{"formula": "MgCdHg2Se4", "sg": "I-42m, tetragonal", "case": "uniaxially strained by -0.8% along [100]", "xc": "hybrid DFT (HSE06)", "calculated band gap [eV]": 1.07}
{"formula": "IrAsTe", "sg": "P2_13, cubic", "case": "fixed IrSbTe cell", "xc": "M11", "calculated band gap [eV]": 5.64}
{"formula": "B19 TiAu", "case": "(100) plane strained biaxially by -2%", "xc": "DFT (r2SCAN)", "calculated band gap [eV]": 0.00}
{"formula": "K2NaBi", "sg": "F-43m", "xc": "r²SCAN+D3(BJ)", "calculated band gap [eV]": 0.66}
{"formula": "SrSiN2", "sg": "I-42d, tetragonal", "xc": "hybrid DFT (HSE06)", "calculated band gap [eV]": 4.65, "experiment": "SrSiN2 (P21/c): band gap 4.2 eV (powder, diffuse reflectance)"}
{"formula": "AgSbTe", "sg": "C2/c", "xc": "B3PW91", "calculated band gap [eV]": 1.09}
{"formula": "BaAuIn", "sg": "P-6m2, hexagonal", "xc": "DFT (PBEsol)", "calculated band gap [eV]": 0.00}
{"formula": "SnZnTe2", "sg": "P3m1", "xc": "HISS+SOC", "calculated band gap [eV]": 0.48}
{"formula": "MnFeNi10", "sg": "C2/m", "xc": "hybrid DFT (HSE06)", "calculated band gap [eV]": 0.00}
{"formula": "In3Ga2P4Sb", "sg": "R3m", "case": "+1.6% biaxial strain in the (0001) plane, other dimensions held", "xc": "hybrid DFT (HSE06)", "calculated band gap [eV]": 0.00}
{"formula": "LaRh2Si2N", "sg": "I4/mmm, tetragonal", "xc": "hybrid DFT (HSE06)", "calculated band gap [eV]": 0.00}
{"formula": "NaBZrO4", "sg": "I-4", "xc": "DFT (r2SCAN)", "calculated band gap [eV]": 4.85}
{"formula": "GaB2As2Sb", "sg": "Imm2", "xc": "DFT-LDA", "calculated band gap [eV]": 0.00}
{"formula": "Ti2C", "sg": "P-31m, trigonal", "xc": "hybrid DFT (HSE06)", "calculated band gap [eV]": 0.00}
{"formula": "Li3PO4", "sg": "I-42m", "xc": "DFT (PBEsol)", "calculated band gap [eV]": 5.94, "experiment": "Li3PO4 (Pnma): optical gap 8.37 eV (single crystal, 78 K, optical absorption edge at K = 100 cm-1)"}
{"formula": "L12-ordered Fe3Pt", "case": "(110) plane strained biaxially by -1.2%", "xc": "LDA (VWN)", "calculated band gap [eV]": 0.00}
{"formula": "BaMgTe2", "sg": "Cm, monoclinic", "xc": "r²SCAN+D4", "calculated band gap [eV]": 1.78}
{"formula": "MgCuZn2Se4", "sg": "I-42m", "xc": "hybrid DFT (HSE06)", "calculated band gap [eV]": 0.00}
{"formula": "YHfAl6", "sg": "P-6m2, hexagonal", "xc": "hybrid DFT (HSE06)", "calculated band gap [eV]": 0.00}
{"formula": "AlCu", "sg": "P6/mmm", "case": "+2.4% uniaxial strain along [1-100]", "xc": "r²SCAN+D4", "calculated band gap [eV]": 0.00, "experiment": "unstrained AlCu (C2/m): band gap 0 eV (metallic, no gap)"}
{"formula": "Pb2SnSSe2", "sg": "Imm2, orthorhombic", "xc": "HISS", "calculated band gap [eV]": 0.49}
{"formula": "LuInNb2O8", "sg": "Cm, monoclinic", "xc": "hybrid DFT (HSE06)", "calculated band gap [eV]": 4.93}
{"formula": "BaV2PdO8", "sg": "P-3", "case": "+2% biaxial strain in the (11-20) plane, other dimensions held", "xc": "hybrid DFT (HSE06)", "calculated band gap [eV]": 3.32}
{"formula": "Ti3Ir2Pd", "sg": "P4/mmm, tetragonal", "xc": "r²SCAN-L", "calculated band gap [eV]": 0.00}
{"formula": "Sc2Te", "sg": "I4/mmm, tetragonal", "case": "(001) in-plane biaxial strain of +3%, no out-of-plane cell relaxation", "xc": "hybrid DFT (HSE06)", "calculated band gap [eV]": 0.00}
{"formula": "CaTiNiAs2", "sg": "I-4m2, tetragonal", "xc": "hybrid DFT (HSE06)", "remark": "doubtful", "calculated band gap [eV]": 0.32}
{"formula": "CsRbPb2STe2", "sg": "Cm, monoclinic", "xc": "hybrid DFT (HSE06)", "calculated band gap [eV]": 1.36}
{"formula": "MgZn5CdO7", "sg": "Cm", "xc": "LMBJ", "calculated band gap [eV]": 2.57}
{"formula": "Pd2AgAl", "sg": "P4/mmm, tetragonal", "xc": "HSE03", "calculated band gap [eV]": 0.00}
{"formula": "BaRhO6I", "sg": "P312, trigonal", "case": "[11-20], [0001] shear strain component = +2.25%", "xc": "HISS+SOC", "calculated band gap [eV]": 4.30}
{"formula": "CaAuAg", "sg": "Imm2", "xc": "DFT-LDA", "calculated band gap [eV]": 0.00}
{"formula": "Li2PtO3", "sg": "C2/m, monoclinic", "case": "at a pressure of 15 GPa", "xc": "DFT (PBEsol)", "calculated band gap [eV]": 2.15, "experiment": "Li2PtO3 (C2/m) at ambient pressure: band gap 2.3 eV (UV-visible reflectance)"}